crystal & space group & case & lab value & theory & volume [Å³/atom] \\
\hline
hexagonal-diamond germanium & P6₃/mmc & uniaxial strain ε = +2% along [11̄00] & unstrained Ge (Fd-3m): volume = 22.63 Å³/atom (diffraction) & GFN1-xTB (tight binding) & 24.6 \\
ordered Sc₀.₅In₀.₅WN₃ & Pm & (100)-plane biaxial strain: -3% & - & HSEsol & 13.5 \\